Calculated properties

formula & space group & system & method & remark & result & experiment \\
\hline
ZnSnAsSb & R3m & neutral As-on-Sn antisite, 28-atom cell, from the pure elements & r2SCAN & - & formation energy 0.81 eV & - \\
HfSiO4 & I41/amd & (110) surface, 7.0 Å film & HSE06@PBE & - & calculated smallest direct gap 6.083 eV & - \\
ZrTa2C3 & P-3m1 & (10-10) surface, 8.3 Å film & PBEsol & - & work function 4.50 eV & - \\
SnSiGe2 & Pmn21 & (100) surface, 6.2 Å film, hydrogen-capped & PBE & doubtful: it includes the strain energy of another functional's geometry & surface energy relative to the bulk and H2 molecules 0.287 J/m² & - \\
In2GaAlO6 & P-6m2 & Ge substituting for Ga, 1 in 4 & PBEsol & - & substitution energy 1.61 eV & - \\
YSc2InN4 & P2/m & - & WC & - & calculated band gap 0.74 eV & - \\
ordered In0.75Ga0.25P & P-43m & neutral interstitial oxygen atom, cell size N_atoms = 32 & HSE06@PBE & - & calculated widest gap near the Fermi level 1.520 eV; calculated gap between filled and empty levels 1.520 eV & In0.75Ga0.25P (P63mc): band gap 1.6 eV (nanostructure, 10 K, photoluminescence assigned to band-to-band emission) \\
MnGa4 & Im-3m & neutral gallium-on-manganese antisite defect, supercell of 30 atoms, under manganese-rich conditions & MACE-MPA-0 (machine-learned potential) & - & formation energy 3.33 eV & - \\
Cs2InTlH6 & Fm-3m & tin at the thallium position, 1 out of 4 & MS2 & - & calculated widest gap near the Fermi level 0.687 eV; calculated gap between filled and empty levels 0.000 eV & - \\
ordered W0.5Mo0.5Si2 & Cmmm & - & AM05 & doubtful & density of states within about 0.2 eV of the Fermi level 0.086 states/eV per atom & - \\
BaSrZrTiO6 & F-43m & - & SevenNet-l3i5+D3(BJ) (machine-learned potential) & - & formation energy -3.25 eV per atom & - \\
InAl5As6 & Cm & neutral aluminum vacancy (site 4 of 5), cell size N_atoms = 36 & PBEsol & doubtful & net spin moment of the cell 0.258 μB; largest spin moment on one atom 0.042 μB & - \\
AlB3P2Sb2 & Cmm2 & - & PBEsol & - & density of states within about 0.4 eV of the Fermi level 0.079 states/eV per atom & - \\
HfSnS4 (110) surface & I41/a & 4.4 Å thick film & PBE0@PBE & - & electron affinity 4.05 eV & - \\
D022 TiAl3 (100) surface & - & 5.7 Å thick film & PBE & doubtful: it includes the strain energy of another functional's geometry & surface energy 1.80 J/m² & - \\
CoNiGeSi & Pmc21 & (010) surface, 11.6 Å film & PBEsol & - & surface energy 2.40 J/m² & - \\
BiSbTe3 & P2/m & sheet, 1 layer & PBE+D3 & - & electron effective mass 0.10 electron masses & - \\
alpha-ZnP2 (001) surface & - & 4.6 Å thick film & PW91 & - & electron affinity 3.52 eV & - \\
WN & P63mc & - & r2SCAN & - & density of states within about 0.4 eV of the Fermi level 0.649 states/eV per atom & - \\
ordered Cd0.5Zn0.5S & P3m1 & - & PBE & - & volume 23.1 Å³ per atom & - \\
BaPbSn2F8 & - & neutral fluorine vacancy (site 3 of 4) in a sheet, cell size N_atoms = 24 & PBE & - & net spin moment of the cell 1 μB; largest spin moment on one atom 0.085 μB & - \\
chalcopyrite AgGaSe2 & I-42d & (110) surface, 8.4 Å film & PBEsol & - & electron affinity 4.29 eV & - \\
willemite-II Si3N4 & I-43d & aluminum at the silicon position, dopant: Al, 8.33% & PBE & - & lattice constant a 6.541 Å; mean distance from the doped site to its 4 nearest neighbours 1.873 Å; change in volume per atom 1.527 % & - \\
YNi2Si2 (100) surface & I4/mmm & 3.9 Å thick film & PBEsol & - & mean distance to the nearest neighbour 2.337 Å; distance between the film's outermost nuclei 2.366 Å; shortest distance between two atoms 2.252 Å & - \\
InGa2Al2As5 (100) surface & I-4m2 & 4.1 Å thick film & revPBE+D3(BJ) & - & calculated band gap 1.45 eV & - \\
WIr3O8 & Immm & tantalum at the iridium position (site 1 of 2), 1 out of 6 & LDA & doubtful: it includes the strain energy of another functional's geometry & substitution energy -5.82 eV & - \\
Sr2TiNbO6 & I4/m & K substituting for Sr, 1 in 6 & r2SCAN & - & lattice constant a 5.610 Å; lattice constant c 7.950 Å; mean distance from the doped site to its 12 nearest neighbours 2.842 Å; change in volume per atom -0.373 % & - \\
ordered Mg0.5Zn0.5O & P3m1 & - & PBEsol & - & volume 11.8 Å³ per atom & - \\
Mg3AlBS6 & Pmn21 & - & PET-MAD-S 1.6 (machine-learned potential) & - & volume 19.5 Å³ per atom & - \\
Pt3NiSi4 & Pm & antimony at the silicon position (next to 2 Ni, 4 Pt and 2 Si), dopant: Sb, 6.25% & PW91 & - & density of states within about 0.4 eV of the Fermi level 0.291 states/eV per atom & - \\
Rb2LiInCl6 & R-3m & - & vdW-DF & - & formation energy -1.98 eV per atom & - \\
W2Mo (010) surface & Cmmm & 4.8 Å thick film & PBE & - & calculated band gap 0.00 eV & - \\